compound  symmetry  system  method  remark  result  observed
marcasite FeS2  -  -  GGA-PBEsol  -  G_H 138.9 GPa; modulus of elasticity (Hill average) 329.0 GPa; ν_H 0.184; longitudinal sound velocity v_l (polycrystalline) 8.387 km/s; polycrystalline transverse sound velocity 5.218 km/s  FeS2 (pyrite, Pa-3): shear modulus = 125.8 GPa (isotropic mean value for mineral), Young's modulus = 286.8 GPa (298 K, average value), Poisson's ratio = 0.15 (isotropic polycrystalline average), longitudinal speed of sound = 8.4 km/s, transverse speed of sound = 5.45 km/s
Ga3P2Sb  I-4m2  -  GGA-PBEsol  -  G_H 42.60 GPa; modulus of elasticity (Hill average) 106.5 GPa; elastic stiffness c11 137.7 GPa; elastic stiffness c12 24.93 GPa; elastic stiffness c13 50.46 GPa  -
ordered Sc0.5In0.5N  P3m1  -  PET-OMAD-S (machine-learned potential)  -  G_H 46.85 GPa; modulus of elasticity (Hill average) 126.4 GPa; elastic stiffness c11 219.1 GPa; elastic stiffness c12 120.9 GPa; elastic stiffness c13 101.5 GPa; elastic stiffness c33 180.7 GPa  -
Y2O3  Pbcn  -  MACE-MPA-0 (machine-learned potential)  -  G_H 62.81 GPa; modulus of elasticity (Hill average) 164.3 GPa  Y2O3 (Ia-3): shear modulus = 66.3 GPa (single crystal, 295 K, Brillouin spectroscopy); Y2O3 (cubic, Ia-3): Young's modulus = 173 GPa
Al7As3PSb3  P1  -  PET-OMat-S+D3(BJ) (machine-learned potential)  -  G_H 35.66 GPa; modulus of elasticity (Hill average) 90.69 GPa; ν_H 0.272; Vickers hardness predicted by an empirical model 5.384 GPa; longitudinal sound velocity v_l (polycrystalline) 5.424 km/s; polycrystalline transverse sound velocity 3.037 km/s  -
gamma-TiAl  P4/mmm  -  PET-OMAD-S (machine-learned potential)  -  G_H 61.61 GPa; modulus of elasticity (Hill average) 155.2 GPa; ν_H 0.259; longitudinal sound velocity v_l (polycrystalline) 6.936 km/s; polycrystalline transverse sound velocity 3.954 km/s; Debye temperature from elastic constants 521.8 K  TiAl (L1_0, P4/mmm): Young's modulus = 173 GPa (298 K); TiAl (γ, P4/mmm): shear modulus = 70.1 GPa, Poisson's ratio = 0.238
NbWMoC3  P-6m2  P-6m2 chemical order, 14% hetero-pairs  PET-OMat-S (machine-learned potential)  -  G_H 202.8 GPa; modulus of elasticity (Hill average) 504.5 GPa; highest phonon frequency at q = 0 for the cell used in the calculation 719.4 1/cm; configurational energy (P3m1 ordering taken as zero) 3.845 meV atom⁻¹  -
3R-MoS2  -  -  PBE+D3(BJ)  -  G_H 46.25 GPa; modulus of elasticity (Hill average) 111.4 GPa; elastic stiffness c11 234.1 GPa; elastic stiffness c12 57.22 GPa; elastic stiffness c13 15.51 GPa  MoS2 (phase not stated): Young's modulus = 270 GPa (single and few-layer)
Pd4AuCuSn2  Amm2  -  PET-OMat-S (machine-learned potential)  -  G_H 22.82 GPa; modulus of elasticity (Hill average) 64.75 GPa; ν_H 0.419; longitudinal sound velocity v_l (polycrystalline) 3.759 km/s; polycrystalline transverse sound velocity 1.406 km/s; Debye temperature from elastic constants 186.2 K  -
Mg2PI  R3m  -  PET-OMat-S+D3(BJ) (machine-learned potential)  -  G_H 9.31 GPa; modulus of elasticity (Hill average) 25.17 GPa; elastic stiffness c11 64.05 GPa; elastic stiffness c12 36.37 GPa; elastic stiffness c13 9.89 GPa; elastic stiffness c33 36.54 GPa  -
ordered HfGe0.5Si0.5O4  Pmmm  -  PET-OMAD-S (machine-learned potential)  -  G_H 96.36 GPa; modulus of elasticity (Hill average) 253.2 GPa; ν_H 0.314; longitudinal sound velocity v_l (polycrystalline) 6.840 km/s; polycrystalline transverse sound velocity 3.563 km/s; Debye temperature from elastic constants 539.0 K  -
PbSiC2  I-42d  -  PET-MAD-S 1.6 (machine-learned potential)  -  G_H 101.9 GPa; modulus of elasticity (Hill average) 251.0 GPa; elastic stiffness c11 251.1 GPa; elastic stiffness c12 103.8 GPa; elastic stiffness c13 114.8 GPa; elastic stiffness c33 233.5 GPa  -
HgSnBi2  R3m  -  PET-MAD-S 1.6 (machine-learned potential)  -  G_H 8.64 GPa; modulus of elasticity (Hill average) 24.07 GPa; elastic stiffness c11 58.91 GPa; elastic stiffness c12 38.35 GPa; elastic stiffness c13 23.90 GPa; elastic stiffness c33 50.37 GPa  -
ZrO2  P42/nmc  -  MACE-MPA-0+D3(BJ) (machine-learned potential)  -  G_H 52.20 GPa; modulus of elasticity (Hill average) 143.5 GPa; elastic stiffness c11 328.4 GPa; elastic stiffness c12 230.2 GPa; elastic stiffness c13 78.29 GPa; elastic stiffness c33 314.1 GPa  Young's modulus = 210 GPa (tetragonal, ceramic, approximate value, Y2O3-stabilised); ZrO2 (monoclinic, P21/c): shear modulus = 96.3 GPa (polycrystal, 298 K)
cubic CsMnF3  Pm-3m  -  MACE-MPA-0 (machine-learned potential)  not the ground state  G_H 30.85 GPa; modulus of elasticity (Hill average) 77.72 GPa; elastic stiffness c11 84.63 GPa; elastic stiffness c12 38.53 GPa; elastic stiffness c44 37.50 GPa; ν_H 0.260  -
In3P2As  P3m1  -  LDA  -  G_H 31.62 GPa; modulus of elasticity (Hill average) 81.82 GPa; elastic stiffness c11 115.1 GPa; elastic stiffness c12 45.82 GPa; elastic stiffness c13 37.71 GPa; elastic stiffness c33 122.5 GPa  -
ordered In0.5Ga0.25Al0.25Sb  Pmm2  -  GGA-PBE  -  G_H 22.82 GPa; modulus of elasticity (Hill average) 57.76 GPa; ν_H 0.266; Vickers hardness predicted by an empirical model 3.445 GPa; longitudinal sound velocity v_l (polycrystalline) 3.752 km/s; polycrystalline transverse sound velocity 2.119 km/s  -
CuAu-type LiBi  -  -  PET-OMAD-S (machine-learned potential)  -  G_H 15.05 GPa; modulus of elasticity (Hill average) 39.86 GPa; elastic stiffness c11 93.24 GPa; elastic stiffness c12 13.47 GPa; elastic stiffness c13 20.66 GPa; elastic stiffness c33 52.97 GPa  -
face-centered cubic Pd  -  -  SevenNet-0 (machine-learned potential)  -  G_H 44.51 GPa; modulus of elasticity (Hill average) 122.5 GPa; elastic stiffness c11 192.3 GPa; elastic stiffness c12 150.1 GPa; elastic stiffness c44 72.92 GPa; ν_H 0.376  shear modulus = 50 GPa (fcc, 298 K, annealed), Young's modulus = 121 GPa, C11 = 227.1 GPa (single crystal, 300 K), C12 = 176.1 GPa (0 K, low-temperature limit), C44 = 71.73 GPa (cubic, single crystal, 300 K), Poisson's ratio = 0.393 (polycrystal, 291 K, cast)
wurtzite ZnS  P63mc  -  AM05  -  G_H 34.59 GPa; modulus of elasticity (Hill average) 90.11 GPa; elastic stiffness c11 124.6 GPa; elastic stiffness c12 56.61 GPa; elastic stiffness c13 43.64 GPa  shear modulus = 33.3 GPa (single crystal), Young's modulus = 87.3 GPa (single crystal), C11 = 131.2 GPa, C12 = 66.3 GPa, C13 = 50.9 GPa
Mn2CoCuSb2  R3m  -  PET-OMat-S (machine-learned potential)  -  G_H 46.06 GPa; modulus of elasticity (Hill average) 118.7 GPa; elastic stiffness c11 155.2 GPa; elastic stiffness c12 67.83 GPa; elastic stiffness c13 58.30 GPa; elastic stiffness c33 163.2 GPa  -
AsSbI6  R3  -  PET-MAD-S 1.6+D3(BJ) (machine-learned potential)  -  G_H 8.75 GPa; modulus of elasticity (Hill average) 21.40 GPa; elastic stiffness c11 28.88 GPa; elastic stiffness c12 7.23 GPa; elastic stiffness c13 5.63 GPa; elastic stiffness c33 22.35 GPa  -
ordered GaTe0.25Se0.25S0.5  P3m1  -  rVV10  -  G_H 17.65 GPa; modulus of elasticity (Hill average) 44.63 GPa; elastic stiffness c11 85.44 GPa; elastic stiffness c12 23.82 GPa; elastic stiffness c13 13.38 GPa  -
CaMg2AsBi  P3m1  -  PET-OMat-S+D3(BJ) (machine-learned potential)  -  G_H 28.51 GPa; modulus of elasticity (Hill average) 70.71 GPa; elastic stiffness c11 84.34 GPa; elastic stiffness c12 31.21 GPa; elastic stiffness c13 27.49 GPa; elastic stiffness c33 69.70 GPa  -